Compound; Symmetry; Case; Method; Remark; Result; measured
Li3As; P63/mmc; -; HSE06@PBE; -; calculated band-gap energy 1.2 eV; -
AuYSe2; No. 156; -; SevenNet-0 (machine-learned potential); doubtful: it relaxed to a cell whose proportions differ from the given one's by over 8%; "elastic stiffness c44 3.16 GPa; Poisson's ratio (Voigt–Reuss–Hill average) 0.352"; -
Cr2AlNbSe6; R3; -; DFT (PBE); -; net magnetization 0.4 μB per atom; -
AlZn; No. 187; -; DFT (PBEsol); without LO-TO splitting; top zone-centre optical mode 234 1/cm; -
Ga2NP; No. 156; lattice parameters set to Al2NP values; DFT (PBE); -; electronic DOS in a window of about ±0.2 eV centered on the Fermi energy 0.076 states/eV per atom; -
Si2GeSn; No. 156; uniaxial strain ∥ [11-20]: +3%, transverse dimensions constant; GFN1-xTB (tight binding); -; "E_strained − E_unstrained 7.083 meV atom⁻¹; uniaxial stress (tension positive) 2.983 GPa"; -
MoW3S8; R3m; -1.5% biaxial strain in the (0001) plane; PBE+D3(BJ); -; "unit cell dimension a 6.218 Å; c lattice constant 18.20 Å; volumetric mass density 7.387 g cm⁻³; mean nearest-neighbour (NN) spacing 2.395 Å; min. S–1NN distance 2.394 Å; largest S–ligand distance in the first coordination shell 2.400 Å"; -
Sn2GeSiO8; No. 47; -; MACE-MPA-0 (machine-learned potential); -; ΔEf -1.9 eV per atom; -
MoReS4; No. 164; -; DFT-LDA; -; electronic DOS in a window of about ±0.4 eV centered on the Fermi energy 0.458 states/eV per atom; -
SrZn13; No. 226; (001)-plane biaxial strain: -2%; DFT (PBEsol); -; atomic volume 15 Å³/atom; unstrained SrZn13 (Fm-3c): volume 16.37 Å³/atom (diffraction)
Ta3NbCN3; No. 8; at 12 GPa; DFT (PBEsol); -; electronic DOS in a window of about ±0.2 eV centered on the Fermi energy 0.299 states/eV per atom; -
PtMn; No. 123; -; BLYP; -; net magnetization 0.0 μB per atom; -
BaSrF4; No. 123; (100)-plane biaxial strain: +2%; PET-MAD-S 1.6 (machine-learned potential); -; "E_strained − E_unstrained 5.349 meV atom⁻¹; ⟨σ∥⟩ (tension positive) 2.260 GPa"; -
SiGe11; No. 156; -; DFT (PBE); -; calculated band-gap energy 0.0 eV; -
HgPbSSe; No. 156; -; DFT (PBE); -; ΔEf -0.3 eV per atom; -
SiGe; No. 156; -; Tersoff (force field); without LO-TO splitting; top zone-centre optical mode 507 1/cm; Si0.5Ge0.5 (diamond-type random alloy, Fd-3m): highest zone-centre phonon 490 cm⁻¹ (film, 300 K, Raman scattering)
IrCoGe; No. 194; at 12 GPa; DFT (PBE); -; electronic DOS in a window of about ±0.2 eV centered on the Fermi energy 0.646 states/eV per atom; -
Ni4SiGe3; No. 6; (100)-plane biaxial strain: -2.4%; DFT (PBEsol); -; "largest Si–ligand distance in the first coordination shell 2.394 Å; (100) out-of-plane strain 3.058 %"; -
WS2; P63/mmc; +1.5% uniaxial strain along [1-100], other dimensions held; PBE+D3(BJ); -; calculated minimum vertical band gap 1.734 eV; unstrained WS2 (P63/mmc): smallest direct gap 1.97 eV (spectroscopic ellipsometry)
Mg2CdZnSe4; No. 6; under uniaxial strain of -2% in the [100] direction; DFT (PBE); -; "E_strained − E_unstrained 2.062 meV atom⁻¹; uniaxial stress (tension positive) -1.217 GPa"; -
TiPtSi; No. 216; -; PET-OMat-S (machine-learned potential); -; atomic volume 17 Å³/atom; -
ZnB2CSi; No. 31; at 4.5 GPa; PET-OMat-S (machine-learned potential); doubtful: it relaxed to a cell whose proportions differ from the given one's by over 8%; atomic volume 12 Å³/atom; -
ZrO2 (zirconium dioxide); No. 137; +2.4% (001) biaxial strain, out-of-plane dimension fixed; DFT (PBEsol); without LO-TO splitting; top zone-centre optical mode 614 1/cm; unstrained ZrO2 (tetragonal, P42/nmc): highest zone-centre phonon 648 cm⁻¹ (powder, Raman spectroscopy)
perovskite BaZrS3; Pnma; +3% biaxial strain in the (100) plane, other dimensions held; r2SCAN meta-GGA; -; "mean nearest-neighbour (NN) spacing 2.690 Å; min. Ba–1NN distance 3.240 Å; largest Ba–ligand distance in the first coordination shell 3.417 Å"; -